a hybrid's calculation of manganese's light (HSE06 ΔSCF on r2SCAN+U's structure, scaled to measurement) gives calcium tellurate in Pbcn a photon energy of Mn(II) emission of 2.242 eV. r²SCAN predicts that SrPd5Se in P4/mmm has a formation energy of -0.34 eV/atom.